Calculated properties

formula; space group; case; method; remark; result; measured
Co18Ge17B; Imm2; -; DFT-r2SCAN; -; volume 13.3 Å³/atom; -
ordered Rb0.5K0.5Si; P-42c; -; DFT-r2SCAN; -; energy of formation -0.13 eV/atom; -
KHg4Ga5Se6S6; P1; (101) surface; DFT-r2SCAN; -; surface energy 0.34 J/m2; -
Rh; Cmcm; -; DFT-r2SCAN; -; bulk modulus 274 GPa; Rh (fcc, Fm-3m): bulk modulus 267 GPa (300 K)
Y2IrGe6; Cmce; -; DFT-r2SCAN; -; volume 19.8 Å³/atom; -
ZrGeTe4; Cmc2_1; -; vdW-DF-cx; -; volume 28.7 Å³/atom; volume 29.04 Å³/atom (150 K, diffraction)
HfNF; Pmmn; -; r²SCAN+rVV10; -; volume 12.9 Å³/atom; -
Hf3W2(PO4)6; R3; neutral W vacancy (V_{W}); r²SCAN+U; -; change of the net moment by a vacancy 0.00 μB; -
MgScZrN3; C2/m; -; DFT-HSE06; -; calculated band gap 1.57 eV; -
Y3NiTe2; C2/m; -; DFT-r2SCAN; -; bulk modulus 61 GPa; -
ordered Ba0.5Sr1.5Hf0.5Ti0.5O4; Amm2; -; DFT-HSE06; -; calculated band gap 4.12 eV; -
DySbO3; Pnma; -; DFT-r2SCAN; -; "shear modulus 54 GPa; Young's modulus 140 GPa"; -
IrZn2; I4/mmm; -; DFT-r2SCAN; -; energy of formation -0.23 eV/atom; -
Ti3CrC4; P6_3/mmc; -; DFT-r2SCAN; -; "largest atomic moment 0.73 μB; magnetisation 0.00 T; size of the spin polarisation at Fermi level 0.00 %; lead of parallel spins over the best other order -20.7 meV per magnetic atom"; -
As15Te2S16Br15; P1; -; HSE06+D3; -; calculated band gap 1.27 eV; -
Si16C15N; Cm; -; r²SCANh; -; calculated band gap 1.76 eV; -
Pb3O2(OH)2; P-42_1c; -; vdW-DF-cx; -; "density 7.76 g/cm³; energy above competing phases 5 meV/atom"; density 7.41 g/cm³
TlAuS2; Cmcm; -; DFT-HSE06; -; calculated band gap 1.22 eV; -
K2Cd3Te4; C2/c; (010) surface; r²SCAN+rVV10; -; surface energy 0.32 J/m2; -
Na2NbSbO6; R-3; -; DFT-r2SCAN; -; net moment 0.00 μB/atom; -
alpha-AgVO3; C2/c; -; DFT-r2SCAN; -; "density 4.76 g/cm³; energy above competing phases 6 meV/atom; cohesive energy 5.06 eV/atom"; AgVO3 (orthorhombic): density 5200 kg/m³
Sc2ZrO4; Cmcm; (001) surface; DFT-r2SCAN; -; surface energy 1.27 J/m2; -
Y2O2Se; P-3m1; N substituting for O (N_{O}); the study of a defect in DD-RSH-CAM (with r²SCAN+rVV10's lattice and size correction); -; "defect's donor level by DD-RSH-CAM, below the conduction-band bottom 3.58 eV; defect's acceptor level by DD-RSH-CAM, above the valence-band top 0.70 eV; defect's deepest level by DD-RSH-CAM, from the nearer band edge 0.70 eV"; -
Sc2ZrTe4; Cmmm; -; r²SCAN+rVV10; -; net moment 0.00 μB/atom; -
Rb2Si4O9; P6_3/m; -; G0W0@r²SCAN, before the exciton; -; calculated band gap by G0W0, before the exciton 8.27 eV; -
NiRu2Al3; P-3m1; -; DFT-r2SCAN; -; net moment 0.00 μB/atom; -
MgCrO4; R-3c; -; DFT-r2SCAN; -; "density 2.84 g/cm³; energy above competing phases 28 meV/atom; cohesive energy 5.01 eV/atom"; -
ordered Mg1.5Hg0.5OF2; Cmcm; -; r²SCAN+U, scaled to measurement; -; energy of Mn²⁺'s emission from r2SCAN+U 1.71 eV; -
KMnS2; Pnma; -; r²SCANh; -; volume 23.2 Å³/atom; -
Cu16In8Al7ReS32; P-4; -; r²SCANh; -; volume 19.8 Å³/atom; -
Nb3Ge; P4/mmm; -; DFT-r2SCAN; -; net moment 0.00 μB/atom; -
ordered Mg0.5Cd0.5Se; P-4m2; (100) surface, against: water; band alignment (HSE06, as a correction to r²SCAN+rVV10); from the mean of two faces 0.3 eV apart; "margin for making hydrogen at pH 7 by HSE06 0.06 eV; margin for making oxygen at pH 7 by HSE06 1.31 eV; limiting margin for splitting neutral water by HSE06 at the most stable face 0.06 eV"; -